First-principles data

G0W0@r2SCAN predicts that Zn9O8(OH)F [Pm, #6] has a theoretical band gap by G0W0 of 3.10 eV.
Experimentally, CaSiN2 (orthorhombic, Pbca) has an optical gap of 4.16 eV (approximate value, diffuse reflection spectrum). G0W0@r2SCAN gives CaSiN2 [I-42d] a theoretical band gap by G0W0 of 6.24 eV.
G0W0@r2SCAN predicts that Cs2Ba2SrO4 [C2/m, #12] has a theoretical band gap by G0W0 of 2.80 eV.
G0W0@r2SCAN predicts that GaPHF [P-3m1, #164] has a theoretical band gap by G0W0 of 3.59 eV.
G0W0@r2SCAN predicts that CrTa2Re2O15 [C2, #5] has a theoretical band gap by G0W0 of 2.80 eV.
G0W0@r2SCAN gives Na2AsSe2S [C2/m, #12] a theoretical band gap by G0W0 of 2.92 eV.
Experimentally, InSe (P-6m2) has a band gap of 1.31 eV (4 K, near-band-edge photoluminescence peak). G0W0@r2SCAN gives epsilon-indium monoselenide [P-6m2, #187] a theoretical band gap by G0W0 of 1.20 eV.
G0W0@r2SCAN predicts that Zn2Sc2O5 [R3m] has a theoretical band gap by G0W0 of 4.68 eV.
G0W0@r2SCAN gives BaSrBe4N4 [I4/mcm, #140] a theoretical band gap by G0W0 of 2.64 eV.
G0W0@r2SCAN predicts that LiBa2Th2ONF8 [I-4m2, #119] has a theoretical band gap by G0W0 of 6.09 eV.
G0W0@r2SCAN predicts that Sn2Se3S [Pmmn, #59] has a theoretical band gap by G0W0 of 1.42 eV.
G0W0@r2SCAN gives Cs2Rb2BaSrTh2O8 [P2] a theoretical band gap by G0W0 of 5.08 eV.